First-principles data

Q: What does VASP (PBEsol, Makov-Payne) give for threefold-coordinated oxygen vacancy adjacent to La in polar HfO$_{2}$ at Δμ(O) = −2 eV (remark: Fermi level 2 eV below the conduction edge)?
A: The ΔE$_{form}$ is 2.47 eV.

Task: estimate the DFT-r2SCAN result for tetragonal K$_{4}$SiO$_{4}$ (P4$_{2}$/nmc, #137).
Answer: volume 16.7 Å^3/atom
As measured, K4SiO4 (P21/c) has a volume of 17.59 Å³/atom (diffraction).

Task: estimate the DFT-r2SCAN result for hexagonal AlPtHf (P-62m, #189).
Answer: total magnetic moment per atom 0.00 Bohr magnetons per atom

Q: What does DFT-PBE give for rhombohedral Rh$_{11}$Ce$_{4}$Ba$_{2}$ (R-3m, #166) (no spin)?
A: The volume is 20.7 Å^3/atom.

Task: estimate the r2SCAN+rVV10 result for spinel Al$_{2}$CdS$_{4}$ (Fd-3m, #227).
Answer: formation energy per atom -1.15 eV atom⁻¹

Task: estimate the DFT-PBE result for the H-Si-CH$_{2}$-Si-SH dimer configuration subjected to a strain of +1%.
Answer: strain and steric energy 0.29 eV per dimer and E$_{ion}$ 4.46 eV

Q: What does DFT-r2SCAN give for trigonal Mo$_{2}$ScRbO$_{8}$ (P-3m1, #164)?
A: The crystallographic density D$_{x}$ is 3.38 g/cm³, the energy relative to the most stable decomposition products is -18 meV/atom and the cohesive energy E$_{c}$ is 5.81 eV atom⁻¹.

Q: What does r2SCAN+rVV10 give for tetragonal Cu$_{5}$KTe$_{4}$ (I4mm, #107)?
A: The computed energy band gap is 0.00 eV.

Q: What does DFT-r2SCAN give for orthorhombic Sn$_{2}$Zr (Fddd, #70)?
A: The total magnetic moment per atom is 0.00 Bohr magnetons per atom.

Q: What does our DFT code (r2SCAN) give for the 4H polytype of SiC containing 10^17.5 Al atoms/cm³ and 10^17.2 Sn atoms/cm³ as dopants after growth at 1700 °C in a 10^−1 bar hydrogen ambient with anion share 1 (remark: hydrogen from H2 or its compound with the anion, whichever gives it the lower chemical potential)?
A: The log₁₀ of the hole density in cm⁻³ is 17.09, the log10 of the compensating charge density in e/cm³ is 12.18, the log₁₀ of the solubility C$_{sol}$ in cm⁻³ is 20.18 and the chemical-potential supersaturation is 0.318 eV.

Q: What does DFT-HSE06 give for orthorhombic PdNa$_{2}$As$_{2}$ (Cmcm, #63)?
A: The computed energy band gap is 0.81 eV.

Q: What does DFT-PBEsol give for Ga$_{3}$InPAs$_{3}$ grown cation-first on GaAs that is strained by −0.4%?
A: The magnitude of ε$_{barrier}$ is 1.31 %.